* cubic NiRh₂O₄: r2SCAN+U calculated lowest direct bandgap 1.17 eV
* nickel vanadium oxide (Ni₆VO₈) (Fm3̄m): r2SCAN+U calculated lowest direct bandgap 1.13 eV
* silver aluminum sulfide (AgAlS₂) (Pna2₁): HSE06 calculated lowest direct bandgap 3.31 eV, mass density 3.84 g/cm^3, signed distance to the hull of all other phases (positive above) -92 meV atom⁻¹ [lab value: AgAlS2 (I-42d): band gap 3.13 eV (single crystal, room-temperature gap); AgAlS2 (chalcopyrite, I-42d): density 3.94 g/cm³]
* ordered Sn₀.₅Ge₀.₅Se (R3m): HSE06 calculated lowest direct bandgap 0.36 eV, calculated fundamental gap including spin–orbit effects 0.28 eV
* cesium tin fluoride (Cs₂SnF₄) (I4/mmm): HSE06 calculated lowest direct bandgap 3.12 eV, calculated fundamental gap including spin–orbit effects 3.03 eV
* ordered PbSe₀.₂₅S₀.₇₅ (Pm3̄m): r2SCAN+rVV10 calculated lowest direct bandgap 0.51 eV
* barium carbide (BaC₂) (P3₁21): HSE06 calculated lowest direct bandgap 3.64 eV
* copper magnesium aluminum telluride (CuMg₃AlTe₅) (P3m1): HSE06 calculated lowest direct bandgap 0.79 eV
* thallium silver selenide (TlAgSe₂) (Pna2₁): HSE06 calculated lowest direct bandgap 0.08 eV, calculated fundamental gap including spin–orbit effects 0.00 eV [lab value: TlAgSe2 (phase not stated): band gap 0.72 eV]
* Hf3TiB8O20 (P1): HSE06 calculated lowest direct bandgap 4.07 eV, calculated fundamental gap including spin–orbit effects 4.02 eV
* CaPa2CO4 (R-3m): r2SCAN calculated lowest direct bandgap 1.24 eV
* ordered Hg₀.₂₅Zn₀.₇₅S (Pmn2₁): HSE06 calculated lowest direct bandgap 2.46 eV
* copper zinc aluminum selenide (Cu₆Zn₇Al₄Se₁₆) (I4̄3m): HSE06 calculated lowest direct bandgap 1.67 eV
* barium calcium cadmium oxide (BaCa₇Cd₂O₁₀) (R3̄m): HSE06 calculated lowest direct bandgap 3.90 eV, calculated fundamental gap including spin–orbit effects 3.89 eV, mass density 4.68 g/cm^3, signed distance to the hull of all other phases (positive above) 45 meV atom⁻¹
* K₄CaSi₂Se₂S₄ (C2): HSE06 calculated lowest direct bandgap 4.18 eV, calculated fundamental gap including spin–orbit effects 4.08 eV, mass density 2.54 g/cm^3, signed distance to the hull of all other phases (positive above) 15 meV atom⁻¹
* LiSn₂O₃(OH)₃ (Cm): HSE06 calculated lowest direct bandgap 4.89 eV
* Li₂GaBS₄ (Pc): HSE06 calculated lowest direct bandgap 4.59 eV, calculated fundamental gap including spin–orbit effects 4.34 eV, mass density 2.65 g/cm^3, signed distance to the hull of all other phases (positive above) 21 meV atom⁻¹
* BaMgSbF (P4/nmm): HSE06 calculated lowest direct bandgap 1.75 eV
* SrBi2O4 (P21/m): HSE06 calculated lowest direct bandgap 2.35 eV
* rubidium tantalum oxide (Rb₃TaO₄) (P2₁3): HSE06 calculated lowest direct bandgap 5.12 eV, calculated fundamental gap including spin–orbit effects 5.11 eV
* copper gallium tin sulfide (CuGaSnS₄) (I4̄): HSE06 calculated lowest direct bandgap 1.79 eV, calculated fundamental gap including spin–orbit effects 1.79 eV, mass density 4.10 g/cm^3, signed distance to the hull of all other phases (positive above) 40 meV atom⁻¹
* magnesium tungsten oxide (Mg₃WO₆) (R3̄): HSE06 calculated lowest direct bandgap 4.91 eV
* cobalt gallium aluminum oxide (CoGaAl₂O₆) (P2/c): HSE06 calculated lowest direct bandgap 3.96 eV, calculated fundamental gap including spin–orbit effects 3.91 eV
* barium copper indium sulfide (BaCuInS₃) (Cmcm): HSE06 calculated lowest direct bandgap 1.45 eV, calculated fundamental gap including spin–orbit effects 1.45 eV
* Li₂SrBi₃TcO₁₃ (P3̄): HSE06 calculated lowest direct bandgap 3.00 eV, calculated fundamental gap including spin–orbit effects 2.90 eV
* CsNaCa2Re2O10 (P4/nmm): PBEsol calculated lowest direct bandgap 1.88 eV
* Sr4GeO6 (R-3c): HSE06 calculated lowest direct bandgap 4.50 eV
* MgZnNF (I4₁md): HSE06 calculated lowest direct bandgap 2.36 eV, mass density 4.70 g/cm^3, signed distance to the hull of all other phases (positive above) 145 meV atom⁻¹
* ordered Ge₀.₅Si₀.₅O₂ (I4̄): HSE06 calculated lowest direct bandgap 6.87 eV
* Tl₂GeO₃ (P2₁), spin polarization neglected: HSE06 calculated lowest direct bandgap 2.75 eV, mass density 7.46 g/cm^3
* ordered Ge₀.₁Si₀.₉ (P4̄): HSE06 calculated lowest direct bandgap 1.22 eV, calculated fundamental gap including spin–orbit effects 1.08 eV
* LaHfSbO₆ (P312): HSE06 calculated lowest direct bandgap 5.25 eV